{"compound": "Mo2Ge3", "space_group": "No. 12", "system": "on the lattice of Ta2Ge3", "method": "r2SCAN", "electronic density of states near the Fermi level (within about 0.2 eV) [states/eV per atom]": 0.637}
{"compound": "InAl5As3Bi3", "space_group": "No. 156", "system": "on the lattice of InAl5As3Sb3", "method": "SOGGA11-X", "calculated direct gap Eg,dir [eV]": 1.895}
{"compound": "SnZrSSe3", "system": "sheet, +1% uniaxial strain in its plane, at right angles to a shortest lattice vector", "method": "r2SCAN", "E(ε) − E(0) [meV atom⁻¹]": 0.014, "in-plane uniaxial stress (+ tensile, − compressive) [N/m]": 0.099}
{"compound": "NiCo2RuGe2", "space_group": "No. 156", "system": "on the lattice of RuCo2NiSi2", "method": "GAM", "electronic density of states near the Fermi level (within about 0.2 eV) [states/eV per atom]": 0.829, "spin polarisation in the vicinity of the Fermi level [%]": -42.24, "max. atomic spin moment ms [Bohr magnetons]": 0.527}
{"compound": "C2N2S2Se", "space_group": "No. 62", "method": "r2SCAN+D3(BJ)", "mean atomic volume [Å^3/atom]": 19.2, "experiment": "volume 20.39 Å³/atom (diffraction)"}
{"compound": "AgSbTe2 (silver antimony telluride)", "space_group": "No. 38", "method": "LDA", "calculated band gap [eV]": 0.00, "experiment": "AgSbTe2 (rocksalt, Fm-3m): band gap 0.01 eV"}
{"compound": "Zn2Co5Fe", "space_group": "No. 139", "method": "LDA", "electronic density of states near the Fermi level (within about 0.2 eV) [states/eV per atom]": 0.821, "spin polarisation in the vicinity of the Fermi level [%]": -49.23, "max. atomic spin moment ms [Bohr magnetons]": 2.467}
{"compound": "Au4MgAs2", "space_group": "No. 136", "system": "on the lattice of MgAu4P2", "method": "r2SCAN", "calculated band gap [eV]": 0.00}
{"compound": "infinite-layer SrCuO2", "space_group": "P4/mmm", "system": "at 4 GPa", "method": "HSE06", "electronic density of states near the Fermi level (within about 0.2 eV) [states/eV per atom]": 0.138}
{"compound": "CdGeGa2O5", "space_group": "No. 156", "method": "TASK", "direction-averaged hole mass mh (harmonic mean) [m_0]": 1.556}
{"compound": "C6H8I4Hg2N2", "space_group": "No. 2", "method": "r2SCAN+D3(BJ)", "unit-cell parameter a [Å]": 4.429, "b-axis length [Å]": 8.410, "lattice constant c [Å]": 10.93, "density [g/cm³]": 4.334, "mean NN distance [Å]": 1.559, "shortest bond length from C to its first coordination sphere [Å]": 1.085}
{"compound": "chalcopyrite silver aluminium selenide", "system": "-0.5% biaxial strain in the (001) plane", "method": "HSE06", "unit-cell parameter a [Å]": 5.977, "lattice constant c [Å]": 11.05, "density [g/cm³]": 4.928, "mean NN distance [Å]": 2.463, "shortest bond length from Ag to its first coordination sphere [Å]": 2.667, "longest Ag bond length in the first coordination shell [Å]": 2.667, "experiment": "unstrained AgAlSe2 (chalcopyrite, I-42d): a = 5.956, c = 10.75 Å, density 5.07 g/cm³ (X-ray)"}
{"compound": "ScHfIrCo", "space_group": "F-43m", "method": "LDA", "mean atomic volume [Å^3/atom]": 15.4}
{"compound": "Ba2AuAg3Pb4", "space_group": "P-4m2", "method": "PBEsol", "electronic density of states near the Fermi level (within about 0.2 eV) [states/eV per atom]": 0.514}
{"compound": "C2N2", "space_group": "Pbca", "system": "+2% biaxial strain in the (001) plane, other dimensions held", "method": "G0W0+BSE", "binding energy of the lowest zero-momentum exciton [eV]": 4.158, "E_opt (first bright exciton) [eV]": 6.500, "refractive index n at 589 nm with electron-hole interaction": 1.506, "experiment": "C2N2 (Pbca): refractive index 1.462 (film, at 670 nm, 100 K, two-laser interferometry)"}
{"compound": "Al3NiCuPt3", "space_group": "No. 107", "system": "+1% biaxial strain in the (100) plane", "method": "r2SCAN", "electronic density of states near the Fermi level (within about 0.4 eV) [states/eV per atom]": 0.426, "E(ε) − E(0) [meV atom⁻¹]": 2.203, "mean biaxial stress (tension positive) [GPa]": 2.548}